DFT results

Calculations on a neutral Se-on-Pt antisite defect in a sheet of PtSnTeSSe2 (simulation box of 36 atoms) with DFT-HSE06 yield a computed widest gap near the Fermi level of 1.713 eV and a computed gap between filled and empty levels of 1.713 eV. With DFT-r2SCAN, we obtain for a (11-20)-oriented surface of 3R-calcium disilicide (film thickness 5.7 Å) a work function of 2.60 eV. With DFT-HSE06, we obtain for a (11-20)-oriented surface of hexagonal zinc telluride in P63mc, #186 (film thickness 10.9 Å) a computed smallest direct gap of 2.691 eV. As measured, ZnTe (P63mc) has an optical gap of 3.13 eV (nanostructure, 1.5 nm, (11-20) face, UV-Vis absorption). With DFT-PBE, we obtain for SnRbCsCl6 in F-43m, #216 (remark: doubtful) a hole mass (harmonic mean over directions) of 1.597 m_e. Calculations on a (110)-oriented surface of Fe3C2 in I4/mmm, #139 (film thickness 4.0 Å) with SevenNet-l3i5 (machine-learned potential) yield a surface energy of 0.56 J/m². With DFT (LDA), we obtain for a nanosheet of Pt4S3Se4Te in Pm, #6 (layer count 1) (remark: doubtful: it includes the strain energy of another functional's geometry) a formation energy of -0.33 eV per atom. Calculations on a S dopant on a N site (next to 2 Hf and 4 Ti) in TiHf3C2N2 in P4mm, #99 (1/8 substitution) with AM05 (remark: doubtful: it includes the strain energy of another functional's geometry) yield a substitution energy of 1.50 eV. With DFT-PBEsol, we obtain for the (100) surface of D022 NbAl3 in I4/mmm (3.8 Å film) a mean distance to the nearest neighbour of 2.640 Å, a distance between the film's outermost nuclei of 1.861 Å and a shortest distance between two atoms of 2.610 Å.